Simulation summary

Mn4Co3AgO12 (R-3) by PBE+U => lattice parameter along the a axis 10.49 Å, cell length c 6.346 Å
LiHfZr2 (Pmm2), at 3 GPa by GGA-PBE => mean density of states in a window of roughly ±0.2 eV centred on E_F 1.157 states/eV per atom
ZrTiC (R3m) by GGA-PBE => lattice parameter along the a axis 3.219 Å, cell length c 15.25 Å, crystallographic density D_x 5.498 g/cm³, mean nearest-neighbour (NN) spacing 2.186 Å
MgCd2HgTe4 (Cm), +2.4% uniaxial strain along [001], other dimensions held by GGA-PBEsol => calculated direct gap E_g,dir 0.601 eV
Mg2Zn3O5 (R3m), +2.4% biaxial strain in the (0001) plane by GGA-PBEsol => lattice parameter along the a axis 3.304 Å, cell length c 38.67 Å, crystallographic density D_x 4.425 g/cm³, mean nearest-neighbour (NN) spacing 1.983 Å, min. O–1NN distance 1.979 Å, maximum first-shell O–neighbour separation r_max 2.003 Å
LaYAl2O6 (R32), -3% biaxial strain in the (10-10) plane by GGA-PBEsol (remark: doubtful: the cells may differ in a second way, such as a distortion that only some of them made, so their differences needn't come from the stated change) => min. Y–1NN distance 2.285 Å, maximum first-shell Y–neighbour separation r_max 2.311 Å
Ta2WGeSi4 (Pmm2) by MACE-MPA-0 (machine-learned potential) => ΔH_f 0.0 eV/atom
NiAs-type CrTe (P63/mmc), -2% biaxial strain in the (0001) plane by SevenNet-0 (machine-learned potential) => volume per atom 23 Å^3/atom; vs observed: unstrained CrTe (P63/mmc): volume 21.31 Å³/atom (diffraction)
WMo3S4Te4 (P3m1), -2.25% uniaxial strain along [11-20], other dimensions held by rev-vdW-DF2 => strain energy per atom 6.649 meV per atom, tension-positive uniaxial stress -4.304 GPa
MoWO5 (Amm2) by GGA-PBEsol => ΔH_f -2.1 eV/atom
WMoTeSe3 (P1) by GW (G0W0@PBE) => calculated direct gap E_g,dir 1.527 eV
TiMg (P4/mmm) by GGA-PBEsol => volume per atom 19 Å^3/atom
MgCu6Zn (P4/mmm), -1.6% biaxial strain in the (110) plane by r2SCAN+D4 => mean density of states in a window of roughly ±0.2 eV centred on E_F 0.278 states/eV per atom
Sr2HfZrO6 (Pmm2) by HSE06@PBE => calculated band gap 5.4 eV
barium monoxide (P4/nmm) by LDA => volume per atom 19 Å^3/atom
chalcopyrite magnesium silicon nitride, +0.5% uniaxial strain along [001] by GGA-PBEsol => mean transverse normal strain -0.191 %
HCrSe2 (Cmcm) by GGA-PBEsol => mean density of states in a window of roughly ±0.2 eV centred on E_F 0.140 states/eV per atom, degree of spin polarisation around E_F 98.69 %, maximum local spin moment 2.938 Bohr magnetons
nickel cobalt sulphide (C2/m) by r2SCAN+rVV10 => volume per atom 14 Å^3/atom
ZrHf2S4Se2 (P3m1), -0.5% biaxial strain in the (0001) plane by LDA => calculated band gap 0.2 eV
HgZn4Se4Te (Imm2), +2.4% biaxial strain in the (001) plane, other dimensions held by HSE06 => calculated direct gap E_g,dir 1.191 eV
TiSiC2 (P3m1) by GW (G0W0@PBE) => calculated direct gap E_g,dir 1.752 eV
In2AsSb (P3m1), at 3 GPa by r²SCAN => dilatation ΔV/V -5.261 %
Ge2SSe (P21/m), +3.6% biaxial strain in the (001) plane, other dimensions held by rev-vdW-DF2 (remark: doubtful) => hole effective mass m_h* harmonically averaged over directions 0.680 m₀
P6TeSe5 (P3m1) by PET-OMat-S (machine-learned potential) (remark: doubtful: it includes the strain energy of another functional's geometry) => ΔH_f 0.1 eV/atom